Compound & Space group & System & Functional & Theoretical electronic band gap [eV] & observed \\
\hline
orthorhombic BiSc$_5$Se$_4$ & Immm & -1% (001) biaxial strain & HSE06 & 0.0 & - \\
rhombohedral Ag$_3$Au$_3$Sn$_2$ & R3m & - & r²SCAN & 0.0 & - \\
orthorhombic CSe$_2$ & Pbcn & - & r2SCAN+rVV10 & 2.2 & - \\
trigonal CNb$_2$ & P$\bar{3}$m1 & +0.75% (10$\bar{1}$0) biaxial strain & HSE06 & 0.0 & unstrained NbC0.5 (alloy, orthorhombic): band gap = 0 eV (a metal, no gap) \\
orthorhombic C$_4$H$_{10}$N$_2$O$_4$ & P2$_1$2$_1$2$_1$ & at 8 gigapascals & HSE06+D3(BJ) & 6.6 & C4H10N2O4 (P212121) at ambient pressure: optical gap = 5.1 eV (single crystal, UV-vis absorbance and diffuse reflectance edge) \\
tetragonal As$_3$RbZn$_4$ & P4/mmm & +1% (001) biaxial strain & HSE06 & 0.4 & unstrained As3RbZn4 (P4/mmm): band gap = 0.58 eV (polycrystal, Arrhenius fit of intrinsic resistivity above 595 K) \\
hexagonal Co$_3$V & P6$_3$/mmc & -1.5% (0001) biaxial strain & r²SCAN & 0.0 & - \\
rhombohedral SSe$_3$Sn$_5$Te & R3m & in the Pb$_5$SSe$_3$Te lattice & HSE06 & 0.5 & - \\
Ag & Fm-3m & +1.5% biaxial strain in the (111) plane, other dimensions held & GGA-PBEsol & 0.0 & unstrained Ag (Fm-3m): band gap = 0 eV (a metal, no gap) \\
Sc2RuPd & Fm-3m & - & LDA & 0.0 & - \\
rhombohedral InNi$_3$S$_2$Sn & R$\bar{3}$m & - & HSE06 & 0.0 & - \\
Pt7Pb & Fm-3m & - & vdW-DF & 0.0 & - \\
orthorhombic BrClNa$_6$O$_2$ & Cmmm & - & HSE06 & 3.3 & - \\
monoclinic Nb$_2$Se$_6$W & C2/m & - & rev-vdW-DF2 & 0.0 & - \\
monoclinic Cr$_5$RbS$_8$ & C2/m & - & r²SCAN & 0.8 & - \\
BaSrCo4O8 & P-3 & -3% uniaxial strain along [0001] & r²SCAN & 0.0 & - \\